Formula, Symmetry, Case, Functional, Remark, Result, measured
Ni₂Co₃Fe₅, "Cmmm, #65", +2% biaxial strain in the (001) plane, DFT-PBEsol, -, calculated VBM–CBM gap 0.00 eV, -
In₂MgSi₂, "P4mm, #99", -, TPSS, -, density of states within about 0.2 eV of the Fermi energy 0.322 states/eV per atom, -
CuIn4, C2/m, -, PET-MAD-S 1.6 (machine-learned potential), doubtful: it relaxed to a cell whose proportions differ from the given one's by over 8%, bulk modulus B0 47 GPa, -
PtTiS₂Se₂, -, ultrathin sheet, DFT (r2SCAN), doubtful, ionization energy 5.58 eV, -
cristobalite-type BPO4, I-4, +0.8% biaxial strain in the (001) plane, DFT-PBEsol, -, ε⊥ (normal to the (001) plane) -0.435 %, -
MoW₂S₅Se, -, "ultrathin sheet, +1% uniaxial strain along a shortest lattice vector", Stillinger-Weber (force field), -, E_strain 1.012 meV atom⁻¹; 2D uniaxial stress σ (positive in tension) 1.123 N/m, -
MoSSe, -, "ultrathin sheet, +3% biaxial strain in its plane", DFT (r2SCAN), -, lowest optical phonon frequency at Γ (imaginary shown as negative) 124.3 cm⁻¹, -
anti-CdCl2-type cesium oxide, "R3̄m, #166", +2.4% biaxial strain in the (0001) plane, DFT-PBEsol, without LO-TO splitting, ω_max(Γ) 271 cm⁻¹, -
hafnium germanate, "P4̄m2, #115", -, DFT (r2SCAN), -, me* 0.29 mₑ, -
Bi2TiFeO6, Amm2, "-4.5% biaxial strain in the (001) plane, other dimensions held", DFT-PBE, -, average nearest-neighbor distance ⟨dNN⟩ 1.924 Å; minimum first-shell distance around Ti 1.813 Å; longest center-to-vertex distance in the Ti coordination polyhedron 1.857 Å, -
Ni₂Dy₂P₃, "Cmcm, #63", -, DFT-PBE, -, ΔEf -0.99 eV/atom, -
Zn₂SeTe, "P3m1, #156", -, PET-OMat-S (machine-learned potential), without LO-TO splitting, ω_max(Γ) 196 cm⁻¹, -
wurtzite aluminum antimonide, -, -, DFT-PBE, -, Voigt–Reuss–Hill shear modulus 28.48 GPa; aggregate Young's modulus Y (VRH) 71.76 GPa; C13 23.32 GPa; C33 105.5 GPa; C44 23.15 GPa, "AlSb (F-43m): shear modulus 31.9 GPa; AlSb (zincblende, F-43m): Young's modulus 79.4 GPa (isotropic polycrystal average)"
NiAg₃B₂O₆, "P2₁/c, #14", -, DFT (r2SCAN), -, magnetization M 0.18 μB per atom, -
Cd₂SeTe, "P3m1, #156", +1.5% biaxial strain in the (0001) plane, DFT-PBE, -, a 4.585 Å; unit-cell parameter c 7.310 Å; calculated density 5.381 g/cc; average nearest-neighbor distance ⟨dNN⟩ 2.739 Å; minimum first-shell distance around Cd 2.684 Å; longest center-to-vertex distance in the Cd coordination polyhedron 2.863 Å, -
SnSi₉, "Imm2, #44", -, DFT-PBEsol, -, ΔEf 0.05 eV/atom, -
niobium oxide diiodide, "C2, #5", -1% uniaxial strain along [001], MACE-MPA-0+D3(BJ) (machine-learned potential), -, lowest optical phonon frequency at Γ (imaginary shown as negative) 46.48 cm⁻¹, -
Al₂BN₃, "P3m1, #156", at 2 GPa, vdW-DF-cx, -, calculated VBM–CBM gap 4.43 eV, -
WSeTe, "P3̄m1, #164", -, rVV10, -, C33 53.51 GPa; C44 14.91 GPa; VRH Poisson's ratio 0.224, -
monoclinic tungsten trioxide, "P2₁/c, #14", at 2 GPa, DFT-PBE, doubtful, directional harmonic mean hole mass ⟨1/mh*⟩⁻¹ 1.867 mₑ, -
Ti₂HfPb₃O₉, "P4/mmm, #123", -, DFT (r2SCAN), -, me* 0.77 mₑ, -
MgZnO2, P4/mmm, -, DFT-PBE, without LO-TO splitting, ω_max(Γ) 482 cm⁻¹, -
Al₂GaAs₃, "P3m1, #156", +0.5% biaxial strain in the (0001) plane, DFT (r2SCAN), -, E_strain 0.610 meV atom⁻¹; mean in-plane normal stress in the tension-positive convention 0.848 GPa, -
ZrPbN₂, "P3m1, #156", at 3 GPa, PET-OMAD-S+D3(BJ) (machine-learned potential), -, mean atomic volume 17.6 Å³ per atom, -
Ga₂TeS, "R3̄m, #166", -, WC, -, mean atomic volume 20.9 Å³ per atom, -
VW₃S₈, "Pmm2, #25", -0.8% uniaxial strain along [100], GFN1-xTB (tight binding), -, mean atomic volume 16.4 Å³ per atom, -
NiIrSr₂O₆, "I4/m, #87", at 12 GPa, MACE-MPA-0 (machine-learned potential), -, mean atomic volume 11.8 Å³ per atom, -
LaScAl2O6, P4/mmm, at 15 GPa, DFT-PBE, -, ΔV/V -6.426 %, -
Sn₂KBr₅, "I4/mcm, #140", -, HSE06@PBE, -, calculated lowest direct band-gap energy E_dir 3.301 eV, -
NaBiTi2O6, R3, -, DFT (r2SCAN), -, ΔEf -2.64 eV/atom, -
cobalt manganite, "Fd3̄m, #227", -, DFT-PBEsol, not the ground state; doubtful, magnetization M 1.00 μB per atom, CoMn2O4 (spinel): saturation moment per atom 0.014 μB (4 K)
LiSbHf₂O₆, "I4̄2m, #121", at 2 GPa, DFT-PBE, -, calculated VBM–CBM gap 1.79 eV, -